compound & symmetry & system & measured & theory & remark & result \\
\hline
T′-La2CuO4 & I4/mmm & - & La2CuO4 (Cmce): volume 13.63 Å³/atom (diffraction) & AM05 & - & volume 14 Å3/atom \\
Nb$_{2}$VMo & P4/mmm, no. 123 & - & - & WC & - & density of states within about 0.2 eV of the Fermi energy 1.167 states/eV per atom; mean Fermi speed 4.675 10⁵ m/s \\
Na$_{2}$TlPO$_{4}$ & I$\bar{4}$2m, no. 121 & - & - & SevenNet-l3i5 (machine-learned potential) & - & lowest optical phonon frequency at Γ (imaginary shown as negative) 43.68 cm⁻¹ \\
Ti$_{4}$Mn$_{3}$Pd & P4/mmm, no. 123 & -0.8% uniaxial strain along [110] & - & SevenNet-l3i5 (machine-learned potential) & - & volume 14 Å3/atom \\
SrAg$_{4}$Zn & P$\bar{6}$m2, no. 187 & - & - & rMS-RPBEl & - & enthalpy of formation -0.2 eV per atom \\
Fr$_{4}$K$_{2}$ICl$_{5}$ & P$\bar{3}$m1, no. 164 & at 6 GPa & - & r2SCAN & - & average electron effective mass 0.42 m_0 \\
BaSrMg$_{2}$In$_{6}$ & C222, no. 21 & -3% biaxial strain in the (001) plane & - & r2SCAN & - & density of states within about 0.2 eV of the Fermi energy 0.300 states/eV per atom; strain energy 15.26 meV/atom; average in-plane stress (tensile positive) -2.985 GPa \\
C$_{32}$H$_{16}$B$_{2}$Co$_{2}$O$_{8}$ & P$\bar{1}$, no. 2 & +3.6% uniaxial strain along [100], other dimensions held & - & rVV10 & - & strain energy 0.624 meV/atom; uniaxial stress (+ tensile, − compressive) 0.484 GPa \\
zincblende magnesium selenide & - & +3% biaxial strain in the (001) plane, other dimensions held & unstrained MgSe (zinc blende, F-43m): band gap 4.05 eV (300 K) & r2SCAN & - & calculated energy band gap 3.0 eV \\
CoGa$_{2}$O$_{6}$ & Pnnm, no. 58 & on the lattice of IrGa2O6 & - & PBEsol & - & calculated energy band gap 0.0 eV \\
Fe14AlPb & Cmmm & on the lattice of Fe14AlGe & - & HSE12 & - & density of states within about 0.4 eV of the Fermi energy 0.244 states/eV per atom; near-E$_{F}$ spin polarization -29.56 %; largest atomic spin magnetic moment 3.055 μ_B \\
Pd3NiAu2 & P4/mmm & no spin & - & r2SCAN & doubtful: it includes the strain energy of another functional's geometry & energy with respect to the ferromagnetically initialized state 293.1 meV per Ni atom \\
PtCo$_{4}$Pd & P3m1, no. 156 & - & - & EAM (force field) & without LO-TO splitting & maximum zone-center phonon frequency (no LO-TO splitting) 309 cm⁻¹ \\
Ta$_{4}$V$_{5}$ & I4/mmm, no. 139 & - & - & SCAN & doubtful: it includes the strain energy of another functional's geometry & enthalpy of formation 0.0 eV per atom \\
CoFe & C2/m, no. 12 & +3% biaxial strain in the (001) plane & unstrained CoFe (Pm-3m): volume 11.66 Å³/atom (diffraction) & PBEsol & - & volume 10 Å3/atom \\
Ca$_{6}$SnSiO$_{2}$ & Fm$\bar{3}$m, no. 225 & - & - & revPBE0 & - & calculated energy band gap 0.9 eV \\
SrSnS$_{3}$ & Pm$\bar{3}$m, no. 221 & - & - & WC & - & density of states within about 0.2 eV of the Fermi energy 0.440 states/eV per atom \\
NaLaNiCuAs$_{2}$ & P$\bar{6}$m2, no. 187 & +0.8% biaxial strain in the (0001) plane & - & HSE06 & - & density of states within about 0.4 eV of the Fermi energy 0.306 states/eV per atom; strain energy 1.567 meV/atom; average in-plane stress (tensile positive) 1.512 GPa \\
Sn7Ge4Pb & P3m1 & - & - & PET-OMat-S (machine-learned potential) & - & Hill shear modulus 22.02 GPa; aggregate Young's modulus Y (VRH) 55.38 GPa; elastic constant C$_{11}$ 70.89 GPa; elastic constant C$_{12}$ 22.96 GPa; elastic constant C$_{13}$ 18.89 GPa; elastic constant C$_{33}$ 79.13 GPa \\
C$_{8}$H$_{6}$Te$_{2}$ & P2$_{1}$/c, no. 14 & - & - & r2SCAN+D3(BJ) & - & volume 13 Å3/atom \\
C8H20Cl4Se2Sn & P21/c & at 2 GPa & C8H20Cl4Se2Sn (P21/c) at ambient pressure: volume 11.92 Å³/atom (120 K, diffraction) & rVV10 & - & volume 11 Å3/atom \\
PdSe$_{2}$ (palladium diselenide) & P2$_{1}$/c, no. 14 & -2% biaxial strain in the (010) plane & - & optB88-vdW & - & strain energy 6.153 meV/atom; average in-plane stress (tensile positive) -2.214 GPa \\
CuOF & Pna21 & - & - & rVV10 & - & density of states within about 0.4 eV of the Fermi energy 0.581 states/eV per atom; near-E$_{F}$ spin polarization -8.12 %; largest atomic spin magnetic moment 0.221 μ_B \\
PbMoF$_{6}$ & P312, no. 149 & +3% uniaxial strain along [0001] & - & PBEsol & - & volume 17 Å3/atom \\